First-principles data

| Compound | Symmetry | System | Theory | Mean atomic volume [Å³/atom] | experiment |
|---|---|---|---|---|---|
| Sn<sub>2</sub>ZnMgAs<sub>4</sub> | I-4 | - | HSE06 | 26.5 | - |
| Ga4AlSb5 | Imm2 | - | PET-OMAD-S (machine-learned potential) | 28.6 | - |
| Mo<sub>2</sub>MgO<sub>4</sub> | Fd-3m | - | r2SCAN | 11.1 | - |
| InAu<sub>5</sub> | P4/mmm | - | PBEsol | 17.9 | - |
| ZnMg<sub>3</sub>O<sub>4</sub> | P3m1 | uniaxial [0001] strain of +2% | r2SCAN | 11.9 | - |
| SnCu<sub>2</sub>MgSe<sub>4</sub> | P-42m | - | MS-PBEl | 24.3 | - |
| Ru<sub>2</sub>YSrSi<sub>2</sub> | P4mm | - | r2SCAN+SOC | 21.5 | - |
| Pb<sub>3</sub>GeTe<sub>8</sub> | P422 | - | r2SCAN | 32.5 | - |
| NaRbZnS2 | P3m1 | - | r2SCAN | 26.2 | - |
| NbTaAsP | Imm2 | - | r2SCAN | 16.6 | - |
| Li<sub>4</sub>Se<sub>3</sub>S | P3m1 | - | MACE-MPA-0 (machine-learned potential) | 19.1 | - |
| LaPdZnGe2 | I-4m2 | +2% biaxial strain in the (110) plane | HSE06 | 19.8 | - |
| YNbSe4 | C2/c | - | PET-MAD-S 1.6 (machine-learned potential) | 24.9 | - |
| WNb5 | Cmmm | - | PET-OMat-S (machine-learned potential) | 17.9 | - |
| InTlCuAgTe<sub>4</sub> | I-4 | - | LDA | 31.4 | - |
| Al<sub>4</sub>IrTi | Cmmm | - | HSE06 | 18.2 | - |
| GeSi<sub>5</sub>N<sub>8</sub> | F-43m | uniaxial [111] strain of +1.6% | HSE06 | 8.5 | - |
| Al<sub>5</sub>CuLa | P4/mmm | - | PBEsol | 18.8 | - |
| MnOs2Al3 | Cmmm | - | HSE06 | 13.7 | - |
| SnCdAsSb | R3m | - | PBEsol | 30.9 | - |
| orthorhombic tridymite (silicon dioxide) | C222<sub>1</sub> | (100) biaxial strain, ε = -1% | non-SCC DFTB (tight binding) | 13.6 | unstrained SiO2 (C2221): volume = 15.08 Å³/atom (diffraction) |
| Y2Ir2Ag | Immm | - | LDA | 19.7 | - |
| Ga<sub>3</sub>Al<sub>3</sub>InP<sub>4</sub>Sb<sub>3</sub> | Cm | (001) biaxial strain, ε = -1.5% | PBEsol | 23.8 | - |
| γ-TiCu | P4/nmm | - | r2SCAN+D3(BJ)-ATM | 13.9 | volume = 14.22 Å³/atom (diffraction) |